First-principles data

| compound | space group | system | expt. | method | remark | result |
|---|---|---|---|---|---|---|
| Mo1 N2 Ti3 | Imm2, orthorhombic | -0.75% uniaxial strain along [010] | - | r²SCAN | - | electronic density of states near the Fermi level (within about 0.2 eV) 0.643 states/eV per atom |
| Fe2 Pd1 Pt1 | P4/mmm, tetragonal | - | - | EAM (force field) | - | bulk modulus B 190 GPa |
| ordered AlSb0.25P0.75 | P-43m, cubic | - | - | PET-OMAD-S (machine-learned potential) | - | hardness (Vickers, empirical estimate) 5.544 GPa; speed of sound (longitudinal, polycrystalline) 6.368 km/s; transverse sound velocity vt of the polycrystalline aggregate 3.503 km/s; elastic Debye temperature θD 412.5 K |
| C8 Hf1 Si7 | P3m1, trigonal | - | - | GGA-PBE | - | average electron effective mass 1.20 m_e |
| Au1 Ga1 Se2 | P3m1, trigonal | at 1 GPa | - | PET-OMat-S (machine-learned potential) | - | volume per atom 25.9 Å^3/atom |
| Al1 Nb1 Ru2 | P4/mmm, tetragonal | +2.25% shear strain between [110] and [001] | - | revPBE | - | lowest zone-center optical phonon frequency (negative if imaginary) 149.1 cm⁻¹ |
| Ge7 Si6 Sn1 | R3, rhombohedral | +1.6% biaxial strain in the (0001) plane | - | rVV10 | doubtful: the gap is so narrow that the bands may be inverted | reciprocal of the direction-averaged inverse hole effective mass 0.101 m_e |
| Ti2AlO4 | Fd-3m | at 12 GPa | - | rSCAN | - | calculated bandgap 0.00 eV |
| Hf1 O6 Pb1 Sr2 | Pmm2, orthorhombic | - | - | GGA-PBE | - | calculated bandgap 1.13 eV |
| Si5GeN8 | Cc | +2% biaxial strain in the (001) plane, other dimensions held | - | GFN1-xTB (tight binding) | - | average electron effective mass 1.05 m_e |
| Al1 B1 P2 | P-4m2, tetragonal | - | - | HSE | - | calculated bandgap 1.48 eV |
| titanium dioxide | P42/nmc, tetragonal | on the lattice of HfO2 | unstrained TiO2 (anatase, I41/amd): smallest direct gap 3.5 eV | GW (G0W0@PBE) | - | calculated direct band gap 3.200 eV |
| HfCl3 | P63/mcm | - | - | PBE+D3(BJ) | - | mass per unit volume 4.623 g/cm³; mean nearest-neighbor separation 2.517 Å; lattice parameter a 6.321 Å; unit-cell parameter c 5.914 Å; average nearest-neighbor distance at the 6-coordinate Hf site 2.517 Å |
| Ba1 Hf1 O6 Sn1 Sr1 | P42/mmc, tetragonal | - | - | MACE-MPA-0 (machine-learned potential) | - | bulk modulus B 145 GPa |
| Ca2 Ga3 Pb3 | P-4m2, tetragonal | - | - | PET-MAD-S 1.6 (machine-learned potential) | without LO-TO splitting | highest-frequency Γ mode without LO–TO splitting 185 cm⁻¹ |
| Cu1 Nb1 | R-3m, rhombohedral | on the lattice of MoCu | - | GGA-PBE | - | electronic density of states near the Fermi level (within about 0.2 eV) 0.780 states/eV per atom; mean Fermi speed 5.787 10⁵ m/s |
| rock-salt LaTe | Fm-3m | - | - | PET-OMAD-S (machine-learned potential) | - | polycrystalline shear modulus in the Voigt-Reuss-Hill approximation 14.77 GPa; polycrystalline Young's modulus (Hill) 41.69 GPa; elastic stiffness c11 164.4 GPa; elastic stiffness c12 35.54 GPa; elastic stiffness c44 1.69 GPa |
| ordered SnS1.25Se0.75 | R3m, rhombohedral | -2.25% uniaxial strain along [1-100] | - | r²SCAN | - | volume per atom 24.7 Å^3/atom |
| Pt5Ni3 | Cmm2 | -1% biaxial strain in the (100) plane | - | MEAM (force field) | - | volume per atom 13.5 Å^3/atom |
| zirconium monosulfide | P63/mmc, hexagonal | - | ZrS (P4/nmm): volume 19.88 Å³/atom (diffraction) | GGA-PBE | - | volume per atom 17.7 Å^3/atom |
| AgAl | P-6m2 | +2.4% biaxial strain in the (0001) plane, other dimensions held | - | LDA+SOC | - | electronic density of states near the Fermi level (within about 0.2 eV) 0.270 states/eV per atom; mean Fermi speed 9.652 10⁵ m/s |
| ordered Mo0.5W0.5S2 | P-6m2, hexagonal | +2% biaxial strain in the (0001) plane, other dimensions held | - | PBE+D3(BJ) | without LO-TO splitting | highest-frequency Γ mode without LO–TO splitting 457 cm⁻¹ |
| Al1 Ga1 In4 P6 | Cm, monoclinic | +3% uniaxial strain along [100] | - | GGA-PBEsol | - | average electron effective mass 0.08 m_e |
| Pt1 Sn3 Te8 | P-3m1, trigonal | - | - | SCAN | - | electronic density of states near the Fermi level (within about 0.4 eV) 0.526 states/eV per atom |
| InAlAsSb | Pmm2 | - | - | HSE | - | calculated bandgap 0.66 eV |
| B2 CoAl | Pm-3m | +1% biaxial strain in the (001) plane | - | LDA | - | lowest zone-center optical phonon frequency (negative if imaginary) 337.6 cm⁻¹ |
| Cl1 Mg2 P1 | R3m, rhombohedral | -1.2% biaxial strain in the (0001) plane | - | GGA-PBE | without LO-TO splitting | highest-frequency Γ mode without LO–TO splitting 409 cm⁻¹ |
| ordered Ga0.5Al0.5N | P3m1, trigonal | - | - | LDA | - | lattice parameter a 3.124 Å; unit-cell parameter c 5.061 Å; mass per unit volume 4.842 g/cm³; mean nearest-neighbor separation 1.896 Å; d_min(Ga–first shell) 1.919 Å; maximum first-shell Ga–neighbour separation r_max 1.944 Å |
| Ag1 Br2 F2 Sb1 | P4mm, tetragonal | -0.5% biaxial strain in the (001) plane | - | LDA | doubtful: it relaxed to a cell whose proportions differ from the given one's by over 8% | electronic density of states near the Fermi level (within about 0.2 eV) 0.096 states/eV per atom; strain energy Es 0.238 meV/atom; average in-plane normal stress (+ tensile, − compressive) -0.457 GPa |
| Zn2SnGeO6 | R3 | - | - | HSE06@PBE | - | calculated direct band gap 4.111 eV |
| orthorhombic germanium monosulfide | Pnma, orthorhombic | - | volume 20.54 Å³/atom (diffraction) | rVV10 | - | volume per atom 22.2 Å^3/atom |
| ordered GaTe0.5Se0.5 | P-6m2, hexagonal | P-6m2 order with 35% unlike pairs | - | PET-OMAD-S+D3(BJ) (machine-learned potential) | - | polycrystalline shear modulus in the Voigt-Reuss-Hill approximation 22.27 GPa; polycrystalline Young's modulus (Hill) 55.62 GPa; highest Gamma-point phonon wavenumber of the calculated cell 298.1 cm⁻¹; energy difference ΔE with respect to the P3m1 arrangement having 40% dissimilar-atom pairs -0.373 meV/atom |